Computed values

RuBi2O6 (space group C2/m), Se-on-Bi substitution (Se(Bi)) (8-fold site), substituted fraction x = 1/8
functional: r²SCAN
energy of substitution: 2.2 eV

K2Li2SSe (space group P4mm), P-on-S substitution (P(S)), substituted fraction x = 1/4
functional: r²SCAN
energy of substitution: 3.3 eV

Sr2PdCu4Sb3 (space group C222), Bi-on-Sb substitution (Bi(Sb)) (4-fold site), substituted fraction x = 1/9
functional: LDA
mean density of states in a window of roughly ±0.4 eV centred on EF: 0.291 states/eV per atom

ordered Ga0.125Al0.875Sb (space group Cm)
functional: LDA
calculated maximum bandgap in the neighbourhood of the Fermi energy: 0.922 eV
calculated energy separation between the highest filled and lowest empty states: 0.922 eV

HfZr2Ti2N5 (space group Immm), neutral Zr vacancy, 50-atom cell
functional: r2SCAN+rVV10
mean density of states in a window of roughly ±0.4 eV centred on EF: 0.357 states/eV per atom

La8P3NTe4 (space group R-3m), neutral interstitial Te (Te(i)), cell size N_atoms = 32
functional: r²SCAN
maximum displacement of a host atom from its unrelaxed position: 2.560 Å

CrSi2-type NbGe2, (0001)-oriented surface, 13.5 Å thick film
functional: r2SCAN+SOC
calculated electronic band gap: 0.0 eV
measured: bulk NbGe2 (CrSi2 type, P6222): band gap = 0 eV (metallic, no gap)

In3N2P (space group R3), Ge-on-In substitution (Ge(In)) (site 3 of 4), substituted fraction x = 1/12
functional: r²SCAN
lattice constant a: 6.481 Å
c: 18.03 Å
⟨d⟩ from the doped site to its 4 NNs: 1.973 Å
relative change in volume per atom: -2.044 %

ordered Ge0.5Si0.5O2 (space group Pmmm), S-on-O substitution (S(O)) (next to 3 Ge), substituted fraction x = 1/32
functional: PBEsol
energy of substitution: 6.5 eV

Rb2TeO4 (space group I4/mmm), neutral interstitial F atom (F(i)), 35-atom supercell, elemental reference states
functional: MS-B86bl
remark: doubtful: it includes the strain energy of another functional's geometry
defect formation enthalpy ΔHf: 0.5 eV

CaIr4Si2 (space group P42/mnm), (001)-oriented surface, 9.6 Å thick film
functional: r²SCAN
specific surface energy: 2.3 J m-2

ordered AlAs0.6Sb0.4 (space group R3m), neutral As vacancy (V(As)) (site 2 of 3), 40-atom supercell, elemental reference states
functional: HSE06
remark: doubtful: it includes the strain energy of another functional's geometry
defect formation enthalpy ΔHf: 4.4 eV

CsMgH3 (space group R-3m), O-on-H substitution (O(H)) (site 1 of 2), 3.7% O substitution
functional: vdW-DF-C09
remark: doubtful: the moment doesn't fit the electron count, so bands are partly filled on this k-mesh
total magnetization of the cell: 0.887 μB
largest on-site spin moment: 0.262 μB

FeIr6Pt (space group P4/mmm), neutral Ir vacancy (V(Ir)) (next to 2 Fe, 8 Ir and 2 Pt), cell size N_atoms = 32
functional: TM
remark: doubtful
total magnetization of the cell: 9.957 μB

Zr3Fe (space group P4/mmm), (110)-oriented surface, 6.8 Å thick film
functional: PET-OMat-S (machine-learned potential)
specific surface energy: 1.4 J m-2

Tl2GeF6 (space group P-3m1), (11-20)-oriented surface, 8.7 Å thick film
functional: HSE06
calculated direct gap Eg,dir: 5.896 eV

Cs2MgZnAg2S4 (space group C222)
functional: HSE06
mean separation ⟨d⟩ between zinc and its 4 closest neighbors: 2.396 Å

Ta5W4Cu (space group P4/mmm), (110)-oriented surface, 4.5 Å thick film
functional: EAM (force field)
specific surface energy: 2.1 J m-2

WIrCo2 (space group Ama2), Ru substituting for Co (next to 6 Co, 2 Ir and 4 W), 1 in 16
functional: HSE12s
mean density of states in a window of roughly ±0.4 eV centred on EF: 0.392 states/eV per atom
spin polarization ratio near the Fermi energy: 27.55 %
total magnetization of the cell: 25.67 μB
largest on-site spin moment: 2.215 μB

InAl2BAs4 (space group R3m), (11-20)-oriented surface, 7.9 Å thick film
functional: r²SCAN
ionization potential (IP): 5.2 eV

BaCdO2 (space group Pnma), (001)-oriented surface, 17.9 Å thick film
functional: HSE03
EA: 3.6 eV

Y2CuGa (space group P4/mmm), (110) surface, 12.1 Å film
functional: r²SCAN
vacuum work function: 3.5 eV

VPt4Pd2 (space group C2/m)
functional: rMS-RPBEl
remark: doubtful: it includes the strain energy of another functional's geometry
ΔEf: -0.3 eV/atom

Hf3TaO (space group R-3m)
functional: r²SCAN
calculated electronic band gap: 0.0 eV

Pt2Cu (space group R-3m), (0001) surface, 13.2 Å film
functional: PBEsol
vacuum work function: 5.8 eV

GaAl2PSb2 (space group Imm2), (100)-oriented surface, 10.5 Å thick film
functional: r²SCAN
ionization potential (IP): 5.3 eV

Pt2Te3 (space group C2/m), Mg substituting for Pt (next to 3 Pt and 3 Te), 1 in 12
functional: r²SCAN
remark: doubtful: it includes the strain energy of another functional's geometry
energy of substitution: 0.4 eV

Li2MnTeO6 (space group C2), (100)-oriented surface, 7.1 Å thick film
functional: r²SCAN
specific surface energy: 1.3 J m-2

In5AlN5As (space group P3m1), neutral interstitial In (In(i)), 36-atom supercell, elemental reference states
functional: r2SCAN+rVV10
defect formation enthalpy ΔHf: 1.1 eV

ScCo2Mg (space group Cmcm)
functional: r²SCAN
highest Gamma-point phonon wavenumber of the calculated cell: 336.0 cm⁻¹
isotropic Poisson ratio (VRH): 0.270
longitudinal wave speed cL in a polycrystal: 6.027 km s⁻¹
polycrystalline transverse sound velocity: 3.385 km s⁻¹
θD^el: 464.5 K

BaSrPtGe (space group R3m), (11-20)-oriented surface, 11.0 Å thick film
functional: PBEsol
calculated electronic band gap: 0.0 eV

rhombohedral BiI3
functional: HSE06+D3(BJ)
atomic volume: 40 Å³/atom
measured: volume = 42.23 Å³/atom (diffraction)